First-principles data

crystal  symmetry  system  theory  result  observed
orthorhombic ordered BaHf₀.₅Ti₀.₅RhP₂  C222  -  DFT-r2SCAN  density of states N(E) averaged over approximately EF ± 0.2 eV 0.393 states/eV per atom  -
cubic chromium carbide CrC  Fm3̄m  -  DFT-r2SCAN  density of states N(E) averaged over approximately EF ± 0.2 eV 0.520 states/eV per atom; mean carrier speed at the Fermi energy 2.520 10⁵ m/s; spin polarisation near the Fermi level 75.36 %; largest atomic spin magnetic moment 2.026 μ_B  -
orthorhombic ordered Hf₀.₂₅Ti₀.₇₅N  Pmmm  -  DFT-r2SCAN  density of states N(E) averaged over approximately EF ± 0.2 eV 0.383 states/eV per atom  -
hexagonal nickel tin antimonide Ni₂SnSb  P6̄m2  -  DFT (LDA)  density of states N(E) averaged over approximately EF ± 0.2 eV 0.502 states/eV per atom; mean carrier speed at the Fermi energy 6.454 10⁵ m/s  -
Ti3Ni2Ga  P4/mmm  -  MS-B86bl  density of states N(E) averaged over approximately EF ± 0.2 eV 1.017 states/eV per atom  -
orthorhombic Hf-Cu-Ga-Al compound HfCuGaAl  Pmmm  -  DFT-PBEsol  density of states N(E) averaged over approximately EF ± 0.2 eV 0.331 states/eV per atom; mean carrier speed at the Fermi energy 6.430 10⁵ m/s; Hill-averaged shear modulus GH 76.51 GPa; Hill Young's modulus EH 191.3 GPa; directionally averaged bare plasma frequency 5.167 eV; direction-averaged resistivity scaling figure of merit (ρ0λ) 13.86 10⁻¹⁶ Ω m²  -
cubic tungsten telluride W₃Te  Pm3̄n  on the lattice of Nb3Te  DFT-r2SCAN  density of states N(E) averaged over approximately EF ± 0.2 eV 0.639 states/eV per atom  -
tetragonal V-Mo compound VMo₃  P4/mmm  -  BLYP  density of states N(E) averaged over approximately EF ± 0.2 eV 0.566 states/eV per atom; mean carrier speed at the Fermi energy 6.280 10⁵ m/s  -
monoclinic Ca-Cu-Au-Ga compound Ca₄Cu₃AuGa₂  Cm  +2% biaxial strain in the (001) plane  DFT-HSE06  density of states N(E) averaged over approximately EF ± 0.2 eV 0.354 states/eV per atom; E(ε) − E(0) 5.827 meV atom⁻¹; mean in-plane stress σ∥ (positive = tensile) 2.029 GPa  -
cubic BaSrHfNbO₆  F4̄3m  -  DFT-HSE06  density of states N(E) averaged over approximately EF ± 0.2 eV 0.203 states/eV per atom  -
trigonal Mg-Pd-In-Sn compound MgPdInSn  P3m1  -  DFT-HSE06  density of states N(E) averaged over approximately EF ± 0.2 eV 0.318 states/eV per atom; mean carrier speed at the Fermi energy 9.374 10⁵ m/s  -
tetragonal Co-Ni-Cu compound CoNiCu₄  P4/mmm  -  TM  density of states N(E) averaged over approximately EF ± 0.2 eV 0.596 states/eV per atom; spin polarisation near the Fermi level -21.28 %; largest atomic spin magnetic moment 1.723 μ_B  -
tetragonal barium rhodium antimonide BaRh₂Sb₂  I4/mmm  -  PBEsol+SOC  density of states N(E) averaged over approximately EF ± 0.2 eV 0.718 states/eV per atom  -
tetragonal Hf₂Zr₂CN₃  P4/mmm  -  DFT (LDA)  density of states N(E) averaged over approximately EF ± 0.2 eV 0.275 states/eV per atom  -
trigonal SnCSi  P3m1  -  v2-sregTM  density of states N(E) averaged over approximately EF ± 0.2 eV 0.333 states/eV per atom  -
tetragonal Pd-Au-Zn compound Pd₂AuZn₃  P4/mmm  +1.5% biaxial strain in the (001) plane, other dimensions held  DFT-r2SCAN  density of states N(E) averaged over approximately EF ± 0.2 eV 0.305 states/eV per atom; E(ε) − E(0) 6.027 meV atom⁻¹; mean in-plane stress σ∥ (positive = tensile) 4.303 GPa  -
tetragonal WMoVCrC₂  P4mm  on the lattice of NbMoVCrC2  DFT-HSE06  density of states N(E) averaged over approximately EF ± 0.2 eV 0.388 states/eV per atom  -
Nb5Cu  P4/mmm  -  DFT (LDA)  density of states N(E) averaged over approximately EF ± 0.2 eV 0.963 states/eV per atom  -
rhombohedral Ge₃C  R3m  -2.25% uniaxial strain along [11-20], other dimensions held  SCAN  density of states N(E) averaged over approximately EF ± 0.2 eV 0.134 states/eV per atom  -
C15 NbCr₂  -  +1% biaxial strain in the (001) plane  DFT-PBEsol  density of states N(E) averaged over approximately EF ± 0.2 eV 1.153 states/eV per atom; E(ε) − E(0) 2.111 meV atom⁻¹; mean in-plane stress σ∥ (positive = tensile) 2.451 GPa  -
hexagonal Pd-Al compound Pd₃Al  P6₃/mmc  -  DFT-PBEsol  density of states N(E) averaged over approximately EF ± 0.2 eV 0.830 states/eV per atom  -
CoAuIn  Imma  -  DFT-HSE06  density of states N(E) averaged over approximately EF ± 0.2 eV 0.414 states/eV per atom; Hill-averaged shear modulus GH 56.09 GPa; Hill Young's modulus EH 145.0 GPa; Hill-averaged Poisson ratio 0.293; polycrystalline longitudinal sound velocity 4.109 km/s; speed of sound (shear waves, polycrystal) 2.225 km/s  -
hexagonal Ta-Ag compound TaAg₃  P6̄m2  -  DFT-HSE06  density of states N(E) averaged over approximately EF ± 0.2 eV 0.383 states/eV per atom; mean carrier speed at the Fermi energy 7.349 10⁵ m/s  -
cubic Sc-Co-Sn compound ScCo₂Sn  Fm3̄m  -  DFT-PBEsol  density of states N(E) averaged over approximately EF ± 0.2 eV 0.387 states/eV per atom; mean carrier speed at the Fermi energy 4.138 10⁵ m/s; spin polarisation near the Fermi level 76.78 %; largest atomic spin magnetic moment 0.628 μ_B  ordered moment = 0.55 μB (for Co, magnetization at 5 K)
tetragonal yttrium copper silicide YCuSi  P4/nmm  -  DFT-PBEsol  density of states N(E) averaged over approximately EF ± 0.2 eV 0.391 states/eV per atom; Hill-averaged shear modulus GH 62.76 GPa; Hill Young's modulus EH 156.5 GPa; elastic stiffness constant C11 183.4 GPa; elastic stiffness constant C12 45.09 GPa; elastic stiffness constant C13 75.28 GPa  -
tetragonal copper cadmium gallium oxide CuCd₂GaO₄  I4̄2m  -  r²SCAN+rVV10  density of states N(E) averaged over approximately EF ± 0.2 eV 0.293 states/eV per atom; spin polarisation near the Fermi level -85.64 %; largest atomic spin magnetic moment 0.146 μ_B  -
Ba2Cu2CoO2S2  I4/mmm  at 9 GPa  DFT-PBEsol  density of states N(E) averaged over approximately EF ± 0.2 eV 0.333 states/eV per atom; spin polarisation near the Fermi level -52.75 %; largest atomic spin magnetic moment 1.489 μ_B  Ba2Cu2CoO2S2 (I4/mmm) at ambient pressure: ordered moment = 4.45 μB (for Co, powder neutron diffraction)
tetragonal Ca-Sc-Ta-Pt compound CaScTaPt₂  I4̄m2  -  DFT-HSE06  density of states N(E) averaged over approximately EF ± 0.2 eV 0.377 states/eV per atom  -
orthorhombic Pt-Pd compound PtPd  Pmmn  -  HISS  density of states N(E) averaged over approximately EF ± 0.2 eV 1.140 states/eV per atom; mean carrier speed at the Fermi energy 3.660 10⁵ m/s  -
trigonal gold silver indium antimonide Au₂AgInSb  P3m1  -  DFT-PBEsol  density of states N(E) averaged over approximately EF ± 0.2 eV 0.378 states/eV per atom; directionally averaged bare plasma frequency 6.298 eV; Drude ħω_p (ab-plane component) 6.598 eV; Drude ħω_p (c-axis component) 5.652 eV; direction-averaged resistivity scaling figure of merit (ρ0λ) 12.16 10⁻¹⁶ Ω m²; ρλ figure of merit for basal-plane transport 11.40 10⁻¹⁶ Ω m²  -
trigonal tungsten aluminum nitride WAlN₂  P3m1  -  DFT-PBEsol  density of states N(E) averaged over approximately EF ± 0.2 eV 0.664 states/eV per atom; mean carrier speed at the Fermi energy 2.439 10⁵ m/s; Hill-averaged shear modulus GH 102.5 GPa; Hill Young's modulus EH 271.0 GPa; elastic stiffness constant C11 385.9 GPa; elastic stiffness constant C12 158.3 GPa  -
YScAsTe  R3m  -  DFT-r2SCAN  density of states N(E) averaged over approximately EF ± 0.2 eV 0.529 states/eV per atom; mean carrier speed at the Fermi energy 3.602 10⁵ m/s; directionally averaged bare plasma frequency 2.908 eV; Drude ħω_p (ab-plane component) 3.413 eV; Drude ħω_p (c-axis component) 1.440 eV; direction-averaged resistivity scaling figure of merit (ρ0λ) 23.09 10⁻¹⁶ Ω m²  -